DFT results

| Crystal | Space group | Case | Method | Remark | Result | lab value |
|---|---|---|---|---|---|---|
| PtNiSi2 | Pmn2_1 | biaxial ε∥ = -2.4%, (010) plane | PET-OMAD-S (machine-learned potential) | - | energy difference ΔE with respect to the unstrained lattice 10.09 meV atom⁻¹; ⟨σ∥⟩ (tension positive) -5.235 GPa | - |
| demicheleite-(Br) (BiSBr) | Pnma | +3.6% strain along the [010] axis, no transverse cell relaxation | PBE+D3 | - | theoretical band gap Eg 1.84 eV | unstrained BiSBr (Pnma): band gap 1.95 eV (experimental value quoted from Springer Materials) |
| MgHgTe10 | C2/m | - | DFT-PBE | doubtful: it includes the strain energy of another functional's geometry | ΔEf -0.03 eV atom⁻¹ | - |
| GaB2N3 | P-6m2 | - | PBEsol+D3 | doubtful: it includes the strain energy of another functional's geometry | ΔEf -0.23 eV atom⁻¹ | - |